## Zr<sub>2</sub>CSn MAX phase, -1.5% (0001) biaxial strain
SevenNet-0 (machine-learned potential) results
atomic volume: 18.0 Å3/atom

## orthorhombic Mn<sub>6</sub>SnO<sub>8</sub> (#71)
PBE+U results
atomic volume: 15.4 Å3/atom

## TiSiC2 (P3m1)
PET-MAD-S 1.6 (machine-learned potential) results
atomic volume: 11.6 Å3/atom

## orthorhombic AlB<sub>3</sub>N<sub>4</sub> (#38), under 0.5 GPa
rVV10 results
atomic volume: 10.1 Å3/atom

## Nb2CN (P4/mmm), +1% biaxial strain in the (001) plane
SCAN results
atomic volume: 11.3 Å3/atom

## NbTi3Si3Ge (Pm)
PBE results
atomic volume: 15.4 Å3/atom

## Sn (Ia-3), +1% uniaxial strain along [001]
PBEsol results
atomic volume: 31.5 Å3/atom
experiment: unstrained Sn (I41/amd): volume = 27.06 Å³/atom (298 K, diffraction)

## monoclinic Mg<sub>5</sub>ZnO<sub>6</sub> (#12), -1.5% (010) biaxial strain
PBE results
atomic volume: 9.5 Å3/atom

## tetragonal MoGaAs (#107), -0.8% (110) biaxial strain
PET-OMAD-S (machine-learned potential) results
atomic volume: 14.7 Å3/atom

## rhombohedral BiRuFe<sub>2</sub>O<sub>6</sub> (#146)
MACE-MPA-0 (machine-learned potential) results
atomic volume: 12.4 Å3/atom

## AlIn3N4 (Cm), -0.75% biaxial strain in the (010) plane
r²SCAN results
atomic volume: 14.1 Å3/atom

## trigonal In<sub>2</sub>GaSe<sub>4</sub> (#156)
PBE+D3(BJ) results
atomic volume: 27.2 Å3/atom